According to HSE, Ac4SeS3Te2 (Cm) has an energy of formation of -2.3 eV per atom.
According to SCAN, MgHfFe4 (F-43m) (remark: doubtful: it includes the strain energy of another functional's geometry) has an energy of formation of -0.1 eV per atom.
According to HSE, TiFeNiSi2 (I-4m2) has an energy of formation of -0.3 eV per atom.
According to WC, BaRh3Ge2 (P6/mmm) (remark: doubtful: it includes the strain energy of another functional's geometry) has an energy of formation of -0.7 eV per atom.
At the BEEF-vdW level, W3Ir (Pm-3n) shows an energy of formation of 0.0 eV per atom.
According to GGA-PBEsol, Ag3Sb11 (Cm) has an energy of formation of 0.2 eV per atom.
At the GGA-PBEsol level, SrInP (P3m1) shows an energy of formation of -0.7 eV per atom.
According to r²SCAN, InAl3N2As2 (Cm) has an energy of formation of -0.5 eV per atom.
At the r²SCAN level, α-TiCu4 shows an energy of formation of -0.1 eV per atom. Experimentally, TiCu4 (Pnma) has a formation enthalpy of -27.65 kJ/mol (calorimetry).
At the r²SCAN level, Na2SrI4 (C2/m) shows an energy of formation of -1.8 eV per atom.
At the r²SCAN level, Ba3Sc2ZrS9 (P-3m1) shows an energy of formation of -2.0 eV per atom.
According to PET-OMat-S (machine-learned potential), Hf2Cu2Si2AsP (P4mm) has an energy of formation of -0.6 eV per atom.
At the LDA+SOC level, SnGe4Si (Imm2) shows an energy of formation of 0.1 eV per atom.
At the r²SCAN level, KTlSe2 (I4/mcm) shows an energy of formation of -0.8 eV per atom.
At the PET-OMAD-S+D3(BJ) (machine-learned potential) level, LiLuC (F-43m) shows an energy of formation of -0.2 eV per atom.
At the GGA-PBEsol level, Al3ZnP2 (C2/m) shows an energy of formation of 0.1 eV per atom.